{"compound": "NbSiC2", "space_group": "#156", "method": "PET-OMat-S (machine-learned potential)", "formation energy [eV/atom]": 0.11}
{"compound": "BiGa2AlN4", "space_group": "#42", "method": "HSE06 hybrid DFT", "energy difference ΔE with respect to the I-4 ordered configuration [meV/atom]": -7.011}
{"compound": "rocksalt mercury oxide", "method": "MACE-MPA-0 (machine-learned potential)", "cell volume per atom [Å^3/atom]": 15.0, "lab value": "HgO (Imm2): volume 16.13 Å³/atom (diffraction)"}
{"compound": "Ru2N", "space_group": "#141", "method": "r²SCAN+rVV10", "formation energy [eV/atom]": 0.43}
{"compound": "ZrScB4", "space_group": "P6/mmm", "method": "HSE06 hybrid DFT", "formation energy [eV/atom]": -1.01}
{"compound": "BaFe4O7", "space_group": "#176", "system": "[1-100] axis strained uniaxially by +2.25%", "method": "r2SCAN meta-GGA", "remark": "not the ground state", "calculated E_gap [eV]": 0.52}
{"compound": "Mn2CoNi4", "space_group": "#44", "method": "MACE-MPA-0 (machine-learned potential)", "cell volume per atom [Å^3/atom]": 11.4}
{"compound": "Ba6MgCu", "space_group": "#139", "method": "r²SCAN+SOC", "cell volume per atom [Å^3/atom]": 50.5}
{"compound": "RbRhSe2", "space_group": "#166", "method": "TASK", "electron band mass [m_0]": 0.39}
{"compound": "Hf2TiVO8", "space_group": "#47", "method": "SOGGA", "net magnetic moment μ [Bohr magnetons per atom]": 0.08}
{"compound": "SiGe", "space_group": "#187", "system": "(10-10) in-plane biaxial strain of +1.5%, no out-of-plane cell relaxation", "method": "PET-MAD-S 1.6 (machine-learned potential)", "strain-induced change in total energy [meV/atom]": 5.813, "average of the two in-plane principal stresses (tension taken as positive) [GPa]": 2.756}
{"compound": "CaAuF5", "space_group": "#2", "method": "PBE0+SOC", "cell volume per atom [Å^3/atom]": 18.6}